{"formula": "CuCdPtO4", "sg": "P2/m", "xc": "r2SCAN+rVV10", "incompressibility [GPa]": 140}
{"formula": "BiAuO3", "sg": "Pbcm", "xc": "DFT (r2SCAN)", "incompressibility [GPa]": 89}
{"formula": "PaNTe", "sg": "P4/nmm", "xc": "r2SCAN+D4", "incompressibility [GPa]": 49}
{"formula": "Zr13Re2", "sg": "I4/m", "xc": "DFT (r2SCAN)", "incompressibility [GPa]": 97}
{"formula": "BaHf2Sn4", "sg": "I4/mmm", "xc": "DFT (r2SCAN)", "incompressibility [GPa]": 70}
{"formula": "Cs3NaAg2Si3Te9", "sg": "P213", "xc": "r2SCAN+rVV10", "incompressibility [GPa]": 12}
{"formula": "Ti2AlC", "sg": "P4/nmm", "xc": "DFT (r2SCAN)", "incompressibility [GPa]": 150, "experiment": "Ti2AlC (MAX phase, P63/mmc): bulk modulus 144 GPa"}
{"formula": "CaAgI3", "sg": "C2/m", "xc": "DFT (r2SCAN)", "incompressibility [GPa]": 13}
{"formula": "HgMo3Se6", "sg": "P-3m1", "xc": "r2SCAN+rVV10", "incompressibility [GPa]": 47}
{"formula": "SrIr2O6", "sg": "P-31m", "xc": "DFT (r2SCAN)", "incompressibility [GPa]": 105}
{"formula": "KNbS2", "sg": "P21/m", "xc": "DFT (r2SCAN)", "incompressibility [GPa]": 68}
{"formula": "Sc4Ru3In", "sg": "P4/mmm", "xc": "DFT (r2SCAN)", "incompressibility [GPa]": 119}
{"formula": "LaTiSbO6", "sg": "P312", "xc": "r2SCAN+U", "incompressibility [GPa]": 145}
{"formula": "Ca3Mg2Cu2As4", "sg": "P-3m1", "xc": "DFT (r2SCAN)", "incompressibility [GPa]": 63}
{"formula": "KVTeO6", "sg": "Ima2", "xc": "r2SCAN+U", "incompressibility [GPa]": 74}
{"formula": "MoGa5", "sg": "I4/mcm", "xc": "DFT (r2SCAN)", "incompressibility [GPa]": 80}
{"formula": "brannerite-type zinc metavanadate", "xc": "DFT (r2SCAN)", "incompressibility [GPa]": 60, "experiment": "bulk modulus 129 GPa (monoclinic ambient phase, 300 K, high-pressure synchrotron powder XRD)"}
{"formula": "Na2Ca2N", "sg": "R-3m", "xc": "r2SCAN+rVV10", "incompressibility [GPa]": 21}
{"formula": "purple plague (AuAl2)", "sg": "Fm-3m", "xc": "DFT (r2SCAN)", "incompressibility [GPa]": 119}
{"formula": "CdAs4", "sg": "P21/c", "xc": "r2SCAN+rVV10", "incompressibility [GPa]": 55}
{"formula": "Ba2TiO4 (barium orthotitanate)", "sg": "Pnma", "xc": "DFT (r2SCAN)", "incompressibility [GPa]": 63}
{"formula": "AgCd4P11", "sg": "F-43m", "xc": "DFT (r2SCAN)", "incompressibility [GPa]": 57}
{"formula": "Ta2Se", "sg": "P4/mmm", "xc": "DFT (r2SCAN)", "incompressibility [GPa]": 64}
{"formula": "FeNiBe2", "sg": "P4/mmm", "xc": "DFT (r2SCAN)", "incompressibility [GPa]": 169}
{"formula": "LaTe3 (lanthanum tritelluride)", "sg": "Cmcm", "xc": "r2SCAN+rVV10", "incompressibility [GPa]": 42}
{"formula": "ordered YTe0.5Se0.5", "sg": "R-3m", "xc": "r2SCAN+rVV10", "incompressibility [GPa]": 75}
{"formula": "phenacite (beryllium silicate)", "xc": "DFT (r2SCAN)", "incompressibility [GPa]": 191, "experiment": "bulk modulus 208.6 GPa (phenakite, 298 K)"}
{"formula": "Mg2IrTcO6", "sg": "R3", "xc": "DFT (r2SCAN)", "incompressibility [GPa]": 193}
{"formula": "LaSnTe", "sg": "P4/nmm", "xc": "r2SCAN+rVV10", "incompressibility [GPa]": 53}
{"formula": "LaBiO4", "sg": "Cmc21", "xc": "DFT (r2SCAN)", "incompressibility [GPa]": 109}
{"formula": "Co3P (tricobalt phosphide)", "sg": "Cmcm", "xc": "DFT (r2SCAN)", "incompressibility [GPa]": 207}
{"formula": "ordered Ta0.5Nb0.5Ge0.5Si1.5", "sg": "P4mm", "xc": "DFT (r2SCAN)", "incompressibility [GPa]": 177}